Calculated properties

[PBE+U] CuZn2Mn9O16 [C2]: formation energy = -1.92 eV/atom
[PBEsol] LiScO2 [P41212]: formation energy = -2.92 eV/atom
[SevenNet-l3i5 (machine-learned potential)] WCrCuAl5 [P4/mmm]: formation energy = -0.17 eV/atom
[PET-MAD-S 1.6 (machine-learned potential)] Cd6S5Se [P3m1]: formation energy = -0.81 eV/atom
[r²SCAN+rVV10] wurtzite ZnSe [P63mc] (remark: doubtful: it includes the strain energy of another functional's geometry): formation energy = -0.82 eV/atom [measured: ZnSe (F-43m): formation enthalpy -163.2 kJ/mol (298 K)]
[PBE+D3(BJ)] W2Ti2SSe7 [Pm]: formation energy = -0.80 eV/atom
[optB88-vdW] ZrI4 [P2/c]: formation energy = -1.39 eV/atom [measured: ZrI4 (phase not stated): formation enthalpy -115.1 kcal/mol (single crystal, 298.15 K)]
[PBE] rock-salt GaN (remark: doubtful: it includes the strain energy of another functional's geometry): formation energy = 0.03 eV/atom [measured: GaN (P63mc): formation enthalpy -160 kJ/mol, or -0.81 eV/atom (298 K, thermochemical tables)]
[PBEsol] MnNi2Cl6, two-dimensional (2D) nanosheet: formation energy = -0.78 eV/atom
[LDA] FeAl2B6 [R-3m] (remark: doubtful: it includes the strain energy of another functional's geometry): formation energy = -0.09 eV/atom
[SCAN] cubic CaTiO3: formation energy = -3.46 eV/atom [measured: CaTiO3 (perovskite, Pnma): formation enthalpy -1660.8 kJ/mol (298 K)]
[LDA] PtCoAl2 [Fm-3m]: formation energy = -0.81 eV/atom